DFT results

When MgZn$_{5}$S$_{4}$Se$_{2}$ in P3m1 (+2% (0001) biaxial strain, out-of-plane dimension fixed) is calculated with optPBE-vdW, the computed lowest direct band-gap energy E$_{dir}$ is 1.349 eV.
When Cd$_{4}$MgZnSe$_{5}$Te in Cm is calculated with DFT-HSE06, the unit-cell parameter a is 16.02 Å, the length of lattice vector b is 4.317 Å, the c-axis length is 10.31 Å, the density ρ is 5.136 g/cm³, the ⟨d$_{NN}$⟩ is 2.591 Å and the β (conventional cell) is 105.6 deg.
When Cs2SnBrI3 in Immm is calculated with DFT-PBEsol, the atomic volume is 47.5 Å³/atom.
In experiments on PdCu3 (Pm-3m) at ambient pressure, the volume is 12.56 Å³/atom (diffraction). When L12 PdCu$_{3}$ in Pm$\bar{3}$m (under 1.5 GPa pressure) is calculated with MEAM (force field), the atomic volume is 11.9 Å³/atom.